Computed values

ScSb3Se2Te4 [#160] was studied in mBEEF, where its theoretical energy band gap equals 0.4 eV.
Within r²SCAN, TlBiF6 [#166] (remark: doubtful: two programs disagree under PBEsol) is found to have a theoretical energy band gap of 2.5 eV.
Within r2SCAN+D3(BJ), GaPO4 [F-43m] is found to have a theoretical energy band gap of 5.3 eV. In the lab, GaPO4 (P3121) shows a band gap of 7.1 eV.
LaSi2NbO8 [I-4m2] (on the lattice of YSi2NbO8) was studied in DD-r2SCANH, where its theoretical energy band gap equals 4.6 eV.
GdIr2Ga2 [I4/mmm] (+1% uniaxial strain along [001]) was studied in HSE, where its theoretical energy band gap equals 0.0 eV.
Ta2O5 [#12] was studied in B1WC (remark: doubtful: a label or description may not fit the structure that was computed), where its theoretical energy band gap equals 4.5 eV. In experiments on Ta2O5 (Amm2), the band gap is 4.0 eV (powder, diffuse reflectance).
Within HSE, ZrGaAl2 [#139] (at 15 GPa) is found to have a theoretical energy band gap of 0.0 eV.
ZrNi3B [#221] was studied in GGA-PBEsol, where its theoretical energy band gap equals 0.0 eV.
Within GGA-PBEsol, GaAl4Sb5 [#160] is found to have a theoretical energy band gap of 0.6 eV. When Al0.8Ga0.2Sb (alloy, F-43m) is measured, the band gap is 1.49 eV (300 K, cast ingot, p-type 8.6e17 to 2.8e18 cm-3, optical).
Within HSE, B19′ NiTi (-2% uniaxial strain along [100]) is found to have a theoretical energy band gap of 0.0 eV. In experiments on unstrained NiTi (martensite, P21/m), the band gap is 0 eV (metallic, no gap).
MgCd2SeTe2 [#8] (at 8 GPa) was studied in GW (G₀W₀@r2SCAN), where its theoretical energy band gap equals 2.7 eV.
Within r2SCAN+D3(BJ)-ATM, HgMg3Se3Te [P3m1] (+1.2% biaxial strain in the (11-20) plane) is found to have a theoretical energy band gap of 0.9 eV.